Computed values

We ran LDA on SnCd3S2Te2 (space group P4/mmm) (under 1 GPa pressure) and found that its electronic density of states near the Fermi level (within about 0.2 eV) is 0.213 states/eV per atom.

When CuInAsCl (space group R3m) is calculated with RPBE+D3, the average band velocity magnitude at EF is 3.753 10⁵ m/s.

When PbSi2C3 (space group P3m1) (under 6 GPa pressure) is calculated with PBEsol, the calculated band gap is 0.27 eV.

We ran PBE on ZrGeO4 (space group I-4m2) and found that its Hill-averaged shear modulus GH is 54.24 GPa, its VRH Young's modulus is 146.7 GPa, its C11 is 280.9 GPa, its C12 is 91.96 GPa and its C13 is 126.1 GPa.

When Al3Te4 (space group Fd-3m) is calculated with PBE, the electronic density of states near the Fermi level (within about 0.4 eV) is 0.281 states/eV per atom.

When Ni3CoSi8 (space group Pmmm) ((001) in-plane biaxial strain of -2%) is calculated with GFN1-xTB (tight binding), the energy relative to the unstrained structure is 5.017 meV per atom and the average in-plane stress (σxx + σyy)/2 (tensile > 0) is -2.829 GPa.

We ran PBE on Ga2AlBN4 (space group Pm) and found that its conduction-band effective mass is 0.36 m_0.

When Nb2SiAs (space group P6_3/mmc) is calculated with r²SCAN, the formation enthalpy is -0.54 eV per atom.

When AlFeLa2O6 (space group Fm-3m) (under 7.5 GPa pressure) is calculated with r²SCAN+rVV10, the volume per atom is 11.0 Å³/atom.

As measured, unstrained ZrO2 (P21/c) has a band gap of 5.5 eV. We ran HSE06@PBE on baddeleyite (ZrO2) (under biaxial strain of +3% in the (001) plane, other dimensions fixed) and found that its calculated band gap is 5.52 eV.

When V3MoO8 (space group Cm) is calculated with r²SCAN, the electronic density of states near the Fermi level (within about 0.4 eV) is 0.368 states/eV per atom.

We ran PBEsol on CuNiSe2S2 (space group P2/m) (uniaxial strain ε = +1% along [001]) and found that its longest S–neighbour distance in the first coordination sphere is 2.490 angstrom and its average Poisson strain is -0.422 %.

We ran PET-OMat-S (machine-learned potential) on InN (under biaxial strain of -4.5% in the (10-10) plane, other dimensions fixed) and found that its energy relative to the unstrained structure is 61.83 meV per atom and its average in-plane stress (σxx + σyy)/2 (tensile > 0) is -14.91 GPa.

We ran LDA on a sheet of Sb (remark: doubtful) and found that its WF is 3.98 eV.

We ran PBEsol on Zr2LaKO6 (space group Fm-3m) (remark: without LO-TO splitting) and found that its ω_max(Γ) is 858 cm-1.

When AgCoGe2 (space group Pmn2_1) (under 3 GPa pressure) is calculated with PBEsol, the unit-cell parameter a is 3.355 angstrom, the unit cell dimension b is 5.759 angstrom, the lattice parameter c is 6.135 angstrom, the density is 8.743 g cm⁻³, the average nearest-neighbor distance is 2.393 angstrom and the minimum first-shell coordination distance d_min of Ag is 2.437 angstrom.

When Ti2ZnMnO6 (space group R3) is calculated with rigid-ion Morse (force field), the volume per atom is 10.8 Å³/atom.

We ran rSCAN on Ga3Y (space group Pm-3m) (remark: doubtful: it includes the strain energy of another functional's geometry) and found that its formation enthalpy is -0.57 eV per atom.

We ran PET-OMat-S (machine-learned potential) on a 2D form of ordered Sb2S1.5Se0.5Te (uniaxially strained by +1% along a shortest lattice vector) (remark: without LO-TO splitting) and found that its ω_max(Γ) is 245 cm-1.

When a sheet of PtSe2 is calculated with HSE06, the valence band maximum below the vacuum level is 6.19 eV.

Measurements on unstrained Ag3PS4 (Pmn21) find an optical gap of 2.43 eV (at room temperature, by diffuse reflectance). When Ag3PS4 (space group Pmn2_1) ((001) in-plane biaxial strain of +1.2%) is calculated with PBEsol, the calculated band gap is 1.02 eV.

We ran MACE-MPA-0 (machine-learned potential) on ordered ZnSe0.5Te0.5 (space group P3m1) and found that its lowest zone-center optical phonon frequency (negative if imaginary) is 45.87 cm-1.

We ran PBEsol on ordered Si0.5Ge0.25Sn0.25 (space group P3m1) and found that its volume per atom is 23.6 Å³/atom.

When ordered In0.5Ga0.25Al0.25P (space group R3m) is calculated with PBEsol, the formation enthalpy is -0.31 eV per atom.

When Ge2SiN4 (space group I-42d) (-2.25% biaxial strain in the (100) plane, other dimensions held) is calculated with HSE06@PBE, the calculated smallest valence-to-conduction band gap at the same k-point is 4.678 eV.

We ran PBEsol on Co2FeIn (space group P4/mmm) and found that its calculated band gap is 0.00 eV.

We ran AM05 on spinel In2CdO4 (space group Fd-3m) (under biaxial strain of +2.4% in the (001) plane, other dimensions fixed) and found that its calculated smallest valence-to-conduction band gap at the same k-point is 0.714 eV.

As measured, unstrained YNi2Si2 (I4/mmm) has a = 3.963, c = 9.544 Å (powder X-ray diffraction). When YNi2Si2 (space group I4/mmm) (+2% uniaxial strain along [001]) is calculated with PBEsol, the unit-cell parameter a is 3.898 angstrom, the lattice parameter c is 9.631 angstrom, the density is 5.956 g cm⁻³, the average nearest-neighbor distance is 2.430 angstrom, the minimum first-shell coordination distance d_min of Y is 3.013 angstrom and the longest Y–neighbour distance in the first coordination sphere is 3.098 angstrom.

We ran rev-vdW-DF2 on ordered NbSi1.5Ge0.5C2 (space group R3m) and found that its density is 4.976 g cm⁻³, its average nearest-neighbor distance is 1.989 angstrom, its unit-cell parameter a is 3.114 angstrom, its lattice parameter c is 46.59 angstrom and its mean first-shell distance at the Nb site is 2.095 angstrom.

When NaTl-type AlLi ((111) in-plane biaxial strain of +2%) is calculated with PBE (remark: without LO-TO splitting), the ω_max(Γ) is 385 cm-1.

We ran LDA on Ag4Ru (space group P-1) (remark: not the ground state) and found that its electronic density of states near the Fermi level (within about 0.4 eV) is 0.893 states/eV per atom and its largest on-site spin moment is 0.775 μ_B.

We ran PET-OMat-S (machine-learned potential) on PtCoSi2 (space group P4mm) and found that its Hill-averaged shear modulus GH is 66.79 GPa, its VRH Young's modulus is 179.4 GPa, its νH is 0.343, its longitudinal sound velocity vl (polycrystalline) is 5.328 km/s, its polycrystalline transverse sound velocity is 2.604 km/s and its elastic Debye temperature θD is 369.6 K.